crystal  symmetry  case  experiment  functional  remark  atomic volume [Å^3/atom]
gallium nitride  -  -  volume 11.52 Å³/atom (diffraction)  DFT (LDA)  -  11.2
indium gallium oxide (InGaO3)  I4/mcm, tetragonal  at 3 GPa  InGaO3 (P63/mmc) at ambient pressure: volume 11.42 Å³/atom (diffraction)  DFT-PBE  -  11.0
MgSb2TiS6  R3  -  -  SevenNet-l3i5 (machine-learned potential)  -  22.8
AlB7N8  Pmm2, orthorhombic  -  -  GFN1-xTB (tight binding)  doubtful: it relaxed to a cell whose proportions differ from the given one's by over 8%  10.6
In2TeS  Ama2  -  -  WC  -  28.2
ruthenium cobalt nickel silicide (RuCo2NiSi8)  Cm, monoclinic  +1% uniaxial strain along [001]  -  PET-OMat-S (machine-learned potential)  -  13.4
indium gallium aluminum oxide (InGaAl2O6)  Cm, monoclinic  -1% uniaxial strain along [100]  -  MACE-MPA-0 (machine-learned potential)  -  11.1
titanium molybdenum nitride (TiMoN)  Imma, orthorhombic  -  -  DFT-PBEsol  -  11.8
tungsten molybdenum oxide (W3MoO12)  Pmm2, orthorhombic  +1.5% uniaxial strain along [010]  -  DFT (r2SCAN)  -  14.0
titanium yttrium aluminum oxide (TiYAl2O6)  I-42m, tetragonal  -  -  SevenNet-l3i5 (machine-learned potential)  -  9.8
Mn3AsC  Pm-3m  -  -  MACE-MPA-0 (machine-learned potential)  not the ground state  12.1
cobalt nickel silicide (CoNiSi2)  Pmn21, orthorhombic  -  -  PET-OMAD-S (machine-learned potential)  -  11.6
2H-SiC  P63mc  -  volume 10.34 Å³/atom (diffraction)  DFT (LDA)  -  10.2
lithium copper zirconium antimonide (LiCuZr4Sb6)  I-42m, tetragonal  -1% uniaxial strain along [110]  -  DFT-PBEsol  -  21.7
RuCoSn8  I-4c2  -  -  SevenNet-0 (machine-learned potential)  -  23.1
indium gallium phosphide (In3GaP4)  Cm, monoclinic  -  -  MACE-MPA-0 (machine-learned potential)  -  25.2